Computed values

crystal, space group, case, functional, volume [Å³/atom], lab value
GeHfO3, "P21/m, monoclinic", -, TPSS, 13.5, -
CO2, P42/mnm, at 4 GPa, PBEsol+D3(BJ), 11.1, "CO2 (Pa-3) at ambient pressure: volume = 14.82 Å³/atom (150 K, diffraction)"